ZnAlAsS (space group R3m); G0W0 with spin-orbit coupling; calculated bandgap energy: 2.62 eV
TaNb$_{2}$In (space group Cmmm); r2SCAN, with independent particles; k (film, λ = 193 nm): 2.86; optical constant n of the film at a wavelength of 193 nm: 1.20; thickness for OD 3 at 193 nm: 38 nm
LaV3O9 (space group P21/m); r2SCAN; E$_{f}$: -2.84 eV/atom
TaNb4C4 (space group I4/m); r2SCAN+rVV10; volume: 12.2 Å³ per atom
Ru$_{3}$Ge$_{7}$ (space group Im$\bar{3}$m), (111) surface; r2SCAN; surface energy per unit area: 1.14 J/m^2
quadruple perovskite NdCu₃Fe₄O₁₂, gap: HSE06, wavelength: 589, thickness: 30; r2SCAN+U with independent particles and HSE06's gap; polarization anisotropy of the absorption onset: 0.00 eV; absorption coefficient at 589 nm: 2.95 per μm; photovoltaic efficiency limit for an absorber thickness of 30 nm: 16.38 %; high-frequency dielectric constant ε$_{∞}$ in the independent-particle approximation: 8.06
copper germanide (Cu$_{3}$Ge) (space group Pm$\bar{3}$m); r2SCAN; charge-current spin polarization P$_{j}$ (majority spin positive): 0.00 %; min. plasma freq. over all directions: 8.53 eV; ħω_p (largest principal component): 8.53 eV; electron mean free path–resistivity product λρ_0: 7.4 10⁻¹⁶ Ω m²; product of bulk resistivity and mean free path along the most favourable axis: 7.4 10⁻¹⁶ Ω m²; resistivity times electron mean free path along the axis where the product is largest: 7.4 10⁻¹⁶ Ω m²
Sc$_{3}$AlN (space group Pm$\bar{3}$m), (110) surface; r2SCAN; surface energy per unit area: 1.93 J/m^2
Sr$_{4}$GaSi$_{3}$ (space group Pmm2); r2SCAN+rVV10; E$_{f}$: -0.56 eV/atom
ZnMoN2 (space group P63mc); r2SCANh; magnetic moment: 0.00 μB/atom
Pd$_{3}$B (space group Pnma); r2SCAN; density: 10.78 g/cm^3; ΔE vs. competing phases: -8 meV atom⁻¹; cohesion energy: 4.89 eV/atom; total DOS at the Fermi energy: 0.36 per eV per atom; vs measured: density = 10.925 g/cm³ (X-ray)
In$_{2}$GeSe (space group I$\bar{4}$2d); HSE06+D3; calculated smallest direct gap: 0.61 eV; density: 5.56 g/cm^3; ΔE vs. competing phases: 55 meV atom⁻¹
Hf3Zr2Si4 (space group P21/c); r2SCAN; fraction of the positive contribution to thermal expansion canceled by modes with negative Grüneisen parameters at 300 K (r2SCAN): 0.00 %; orientationally averaged coefficient of linear thermal expansion α$_{L}$ at 300 K from fully quasiharmonic r²SCAN calculations: 7.6 ppm/K; mean linear CTE mismatch with 21 × 10⁻⁶/K at 300 K (r2SCAN): 13.7 ppm/K
anti-CdI2-type tantalum hemicarbide; r2SCAN; electron-phonon resistivity at 300 K: 13.9 micro-ohm cm; vs measured: resistivity = 49 μΩ cm (293 K)
Cr$_{8}$O$_{21}$ (space group P$\bar{1}$); harmonic phonons (r2SCAN+U, with PBEsol+U's Born charges); minimum Γ-point optical phonon frequency using r2SCAN with a Hubbard U correction (imaginary modes negative): -26 cm^-1; ω$_{max}$(Γ) (r2SCAN+U, no LO-TO splitting): 1089 cm^-1; wavenumber of the softest cell-doubling mode from r²SCAN+U (negative when imaginary): -28 cm^-1; wavenumber of the largest imaginary mode at the r²SCAN+U level (written as negative, 0 if absent): -28 cm^-1; maximum phonon frequency (r2SCAN+U): 1093 cm^-1
CdZnSeS (space group R3m); r2SCAN; calculated bandgap energy: 1.63 eV; vs measured: Cd0.5Zn0.5S0.5Se0.5 (wurtzite, P63mc): band gap = 2.45 eV (film, 300 K, optical transmission)
Y$_{2}$PdSb$_{2}$ (space group P$\bar{4}$m2); r2SCAN+rVV10; density: 6.70 g/cm^3; ΔE vs. competing phases: 50 meV atom⁻¹; cohesion energy: 5.00 eV/atom; total DOS at the Fermi energy: 0.13 per eV per atom
Sc$_{2}$RuIn (space group Fm$\bar{3}$m); r2SCAN; E$_{f}$: -0.51 eV/atom
Hf$_{2}$CuGa$_{3}$ (space group Cm); r2SCAN; color coordinate difference a* − b*: 3.7
MgZnS$_{2}$ (space group P$\bar{4}$m2); strained cells' levels (r2SCAN, without spin-orbit coupling); electron DP constant: 4.3 eV
andalusite (Al$_{2}$SiO$_{5}$); Boltzmann equation in r2SCAN+rVV10; Wigner coherence term as a fraction of the total lattice thermal conductivity at 300 K (r2SCAN, Boltzmann transport): 5.92 %; κ$_{L}$,max/κ$_{L}$,min at 300 K (r2SCAN, BTE): 2.01; lattice thermal conductivity along the least conductive direction at 300 K (BTE, r2SCAN): 8.10 W m-1 K-1; average phonon linewidth-to-frequency ratio at 300 K from the Boltzmann transport equation with r2SCAN: 1.43 %; average κ$_{L}$ at 300 K (BTE, r2SCAN): 13.02 W m-1 K-1; average κ$_{lat}$ (r2SCAN+vdW, 300 K, grain size 20 nm): 4.86 W m-1 K-1; vs measured: thermal conductivity = 6.57 W/(m K) (polycrystal, 303 K, steady-state)
stannite Cu$_{2}$ZnSiTe$_{4}$ (space group I$\bar{4}$2m), (101) surface; r2SCAN; surface energy per unit area: 0.42 J/m^2
PtSi2 (space group Pnnm); r2SCAN; E$_{f}$: -0.42 eV/atom
lithium aluminum molybdate (LiAlMo$_{2}$O$_{8}$) (space group P$\bar{1}$); HSE06; calculated smallest direct gap: 5.40 eV; bandgap calculated with spin–orbit coupling (SOC): 5.33 eV; density: 3.88 g/cm^3; ΔE vs. competing phases: 19 meV atom⁻¹; vs measured: density = 3.81 g/cm³ (single crystal, X-ray density, X-ray diffraction)